1. ordered Mg0.25Cd0.75Se0.75Te0.25 [#156], (11-20) facet, 8.7 Å film: HISS ionisation energy 6.4 eV
2. Ba4Bi2S [C2/m], (010) surface, 9.6 Å film: WC ionisation energy 1.4 eV
3. tetragonal STl [#140], (100) facet, 11.5 Å film: HSE06 ionisation energy 6.2 eV
4. SeSn [#87], (110) facet, 12.1 Å film: LDA ionisation energy 5.4 eV; vs experimental value: SeSn (orthorhombic (GeS-type, Pnma)): ionisation energy 4.92 eV ((100) face, XPS secondary cut-off)
5. α-Gd2S3, (001) facet, 7.5 Å film: PBEsol ionisation energy 6.6 eV
6. HfO2 [P42/nmc], (100) surface, 8.9 Å film: PBEsol (remark: doubtful: the cell's symmetry or starting geometry may have kept it from a lower structure) ionisation energy 5.1 eV
7. ordered Sn0.5Ge0.5Bi2Se4 [#8], 2D slab, 1 layer: HSE06+D3(BJ) (remark: doubtful) ionisation energy 6.0 eV
8. Mg2Cd2ZnS5 [Cm], (010) surface, 4.0 Å film: r2SCAN ionisation energy 6.6 eV
9. ordered MgSe0.5Te0.5 [#166], (11-20) facet, 8.0 Å film: TASK ionisation energy 5.1 eV
10. BrFOSn2 [#67], (110) facet, 7.7 Å film: r2SCAN+D3(BJ)-ATM ionisation energy 5.3 eV
11. AsClTe, 2D slab: HSE12s (remark: doubtful) ionisation energy 5.8 eV
12. AlCuSTe [#9], (010) facet, 15.9 Å film: r2SCAN+D3(BJ)+SOC ionisation energy 5.3 eV
13. Ag2CdS4Si [#121], (100) facet, 8.3 Å film: r2SCAN ionisation energy 6.0 eV
14. Ge3N4O3Y2, thin (100)-oriented layer, about 8 Å thick (on the ordered crystal's own axes), with Sb for the outermost N: HSE06 ionisation energy 4.4 eV
15. CuC3NH4I, 2D slab: HISS ionisation energy 5.5 eV
16. TlAu3O6 [C2/m], sheet, 1 layer: rVV10 ionisation energy 6.7 eV